Calculated properties

| formula | symmetry | system | functional | remark | result | experimental value |
|---|---|---|---|---|---|---|
| lead nickel tungstate | Fm3̄m, cubic | -1% [001] uniaxial strain | MACE-MPA-0 (machine-learned potential) | - | volume per atom 13.0 A^3/atom | - |
| ZrTa2NbN4 | Cmmm | - | GGA-PBE | - | formation energy per atom -1.12 eV/atom | - |
| PdTeSe | P3m1, trigonal | (0001)-plane biaxial strain: +1.5% | rSCAN | doubtful | mean magnitude of the group velocity on the Fermi surface 5.895 10⁵ m/s | - |
| TlAlSSe | P4/mmm, tetragonal | - | GGA-PBEsol | - | density of electronic states g(E) within roughly 0.2 eV on either side of the Fermi level 0.430 states/eV per atom; mean magnitude of the group velocity on the Fermi surface 8.135 10⁵ m/s | - |
| CoPt3Al6 | P3m1 | - | PET-OMat-S (machine-learned potential) | - | volume per atom 15.6 A^3/atom | - |
| cinnabar-type cadmium telluride | - | lattice parameters set to HgTe values | GGA-PBEsol | - | incompressibility 33 GPa | unstrained CdTe (phase not stated): bulk modulus = 42.4 GPa (298 K, adiabatic, from measured elastic constants) |
| KLiH₂Te₂ | Pm, monoclinic | - | MACE-MPA-0 (machine-learned potential) | - | lowest optical phonon frequency at Γ (imaginary shown as negative) 33.16 cm-1 | - |
| LiOsGe₂O₆ | Fm3̄m, cubic | lattice parameters set to LiOsPb₂O₆ values | GGA-PBE | - | density of electronic states g(E) within roughly 0.2 eV on either side of the Fermi level 0.332 states/eV per atom | - |
| In₂PSb | P4̄m2, tetragonal | - | LDA | doubtful | VRH shear modulus G 24.82 GPa; E_Hill 65.14 GPa; C11 93.05 GPa; C12 34.81 GPa; C13 45.49 GPa; C33 82.65 GPa | - |
| ZrMn6Ge6 | P6/mmm | - | GGA-PBE | - | volume per atom 14.2 A^3/atom | volume = 14.27 Å³/atom (diffraction) |
| InScGaAlO₆ | R3, rhombohedral | +1.5% uniaxial deformation along [0001], cell otherwise fixed | GGA-PBEsol | - | energy relative to the unstrained structure 1.972 meV per atom; σ_uniaxial (tensile > 0) 4.445 GPa | - |
| SrAg2Si2 | I4/mmm | +3% biaxial strain in the (001) plane | r²SCAN | - | volume per atom 20.9 A^3/atom | unstrained SrAg2Si2 (I4/mmm): volume = 20.11 Å³/atom (diffraction) |
| hcp Ni | P63/mmc | - | r²SCAN | - | density of electronic states g(E) within roughly 0.2 eV on either side of the Fermi level 1.488 states/eV per atom; mean magnitude of the group velocity on the Fermi surface 2.771 10⁵ m/s; spin polarisation near the Fermi level -80.94 %; largest on-site spin moment 0.813 μB | Ni (Fm-3m): ordered moment = 0.62 μB (for Ni, neutron scattering) |
| gold(I) oxide in the cuprite structure | - | - | WC | - | volume per atom 17.2 A^3/atom | - |
| YScN₂ | P4/mmm, tetragonal | - | LDA | - | formation energy per atom -2.20 eV/atom | - |
| Ni₂GeSi | Pmn2₁, orthorhombic | +1.5% [100] uniaxial strain | GGA-PBE | - | cell parameter a 3.444 Å; b-axis lattice constant 5.301 Å; c 5.703 Å; mass density 6.957 g cm⁻³; mean nearest-neighbour distance 2.322 Å; minimum first-shell distance around Si 2.279 Å | - |